DFT results

HSE06 hybrid DFT predicts that BaLa2In2Se7 (Pbam) (on the r2SCAN+rVV10 structure) has a calculated energy band gap of 1.54 eV. revPBE+D3 predicts that monoclinic H3PO4 (P21/c) has a calculated energy band gap of 6.18 eV. Experiment gives ZrGeTe4 (Cmc21) a band gap of 0.5 eV (photoresponse onset). CAM-B3LYP gives orthorhombic ZrGeTe4 (Cmc21) (after r2SCAN+rVV10 structural relaxation) a calculated energy band gap of 3.15 eV. HISS predicts that calcite-type GaBO3 (R-3c) (structure from r2SCAN relaxation) has a calculated energy band gap of 7.52 eV. r²SCAN+rVV10's gap plus its shift to 300 K, by r²SCAN's harmonic phonons, and in part a learned potential's expansion of a structure that it relaxed and DFT didn't predicts that orthorhombic BaBr2 (after r2SCAN+rVV10 structural relaxation) has a calculated energy band gap of 4.20 eV. vdW-DF3-opt2 gives eitelite Na2Mg(CO3)2 a calculated energy band gap of 4.48 eV. r²SCANh predicts that andradite (Ca3Fe2Si3O12) has a calculated energy band gap of 3.42 eV. Experiment gives InSb2Se4Br (C2/m) a band gap of 1.35 eV (UV-vis diffuse reflectance). G₀W₀@r²SCAN gives InSb2Se4Br (C2/m) (on the r2SCAN+rVV10 structure) a calculated energy band gap of 1.70 eV. As measured, HgCdSBr (orthorhombic) has a band gap of 2.41 eV. HSE06 with spin-orbit coupling predicts that orthorhombic HgCdSBr (Cmmm) (after r2SCAN+rVV10 structural relaxation) has a calculated energy band gap of 0.00 eV. Experiment gives CuGaSe2 (I-42d) a band gap of 1.6 eV. DD-r²SCANH with spin-orbit coupling predicts that chalcopyrite CuGaSe2 (I-42d) (structure from r2SCAN relaxation) has a calculated energy band gap of 1.20 eV. HSEsol gives Cs2AgInCl6 double perovskite a calculated energy band gap of 2.33 eV. Experiment gives LuVO4 (I41/amd) a band gap of 3.87 eV (luminescence excitation spectra). B3LYP predicts that zircon-type LuVO4 (I41/amd) has a calculated energy band gap of 4.78 eV. As measured, PbCO3 (Pnma) has a band gap of 4.4 eV. DFT (PBE) predicts that aragonite-type PbCO3 has a calculated energy band gap of 3.35 eV. In the lab, CsB3O5 (P212121) shows an optical gap of 7.42 eV (absorption edge). r²SCAN+D4 predicts that orthorhombic CsB3O5 (P212121) has a calculated energy band gap of 6.20 eV. Measurements on I (Cmce) find a band gap of 1.35 eV (electrical and photoconductivity measurements). mBJ predicts that orthorhombic I (after r2SCAN+rVV10 structural relaxation) has a calculated energy band gap of 1.22 eV. Experiment gives SbSeI (Pnma) a band gap of 1.7 eV. r²SCAN0 predicts that orthorhombic SbSeI (Pnma) has a calculated energy band gap of 2.89 eV. RPBE gives monoclinic Ca3ZrSi2O9 (P21/c) a calculated energy band gap of 4.62 eV. Experiment gives Cu3SbSe3 (Pnma) a band gap of 0.95 eV (powder, 295 K, optical absorption edge). vdW-DF-cx gives Cu3SbSe3 (Pnma) a calculated energy band gap of 0.42 eV. In the lab, ZnSiAs2 (I-42d) shows a band gap of 1.74 eV (chalcopyrite, 300 K). revPBE predicts that chalcopyrite ZnSiAs2 (I-42d) has a calculated energy band gap of 0.83 eV. In experiments on PbCl2 (Pnma), the band gap is 4.88 eV (orthorhombic, 298 K). PBE0 gives cotunnite (PbCl2) (after r2SCAN+rVV10 structural relaxation) a calculated energy band gap of 5.50 eV. vdW-DF2 predicts that skutterudite IrSb3 has a calculated energy band gap of 0.00 eV. As measured, GeP (C2/m) has a band gap of 0.9 eV. HSE06 hybrid DFT gives monoclinic GeP (after r2SCAN+rVV10 structural relaxation) (remark: it relaxed far from the starting structure) a calculated energy band gap of 1.11 eV. In the lab, GaTe (C2/m) shows a band gap of 1.69 eV (298 K). G₀W₀@r²SCAN gives monoclinic GaTe (after r2SCAN+rVV10 structural relaxation) a calculated energy band gap of 1.92 eV. revPBE+D3 predicts that cubic Li2ZnGe (F-43m) has a calculated energy band gap of 0.09 eV. Experimentally, ZrSeS (P-3m1) has a band gap of 1.46 eV (single crystal, n-type, approximate). TASK gives trigonal ZrSeS (P3m1) (after r2SCAN+rVV10 structural relaxation) a calculated energy band gap of 1.39 eV. Experiment gives InGaO3 (β-Ga2O3 type, C2/m) a band gap of 3.3 eV (approximate). HISS gives hexagonal InGaO3 (P63/mmc) (structure from r2SCAN relaxation) a calculated energy band gap of 4.35 eV. G₀W₀@HSE06 gives orthorhombic ErBiW2O9 (Pnma) (structure from r2SCAN relaxation) (remark: 4f levels left out) a calculated energy band gap of 4.98 eV. Measurements on BaZnOS (Cmcm) find an optical gap of 3.9 eV (give or take 0.3, at an unstated temperature, by diffuse-reflectance spectroscopy). B3LYP predicts that orthorhombic BaZnOS (Cmcm) (structure from r2SCAN relaxation) has a calculated energy band gap of 3.88 eV. In experiments on CsI (Pm-3m), the band gap is 6.14 eV (9 K, three-photon spectroscopy). HSE06 hybrid DFT gives CsCl-type CsI (after r2SCAN+rVV10 structural relaxation) a calculated energy band gap of 4.94 eV. BEEF-vdW gives tetragonal Pb2MnO4 (P-421c) a calculated energy band gap of 1.43 eV. Experimentally, AlAs (F-43m) has a band gap of 2.2 eV (zinc blende, 300 K). G₀W₀@r²SCAN predicts that zinc-blende AlAs (F-43m) (on the r2SCAN structure) has a calculated energy band gap of 2.45 eV. Experiment gives LiZnN (F-43m) a band gap of 1.98 eV (photoacoustic spectroscopy). r²SCAN0 predicts that half-Heusler LiZnN (structure from r2SCAN relaxation) has a calculated energy band gap of 2.83 eV.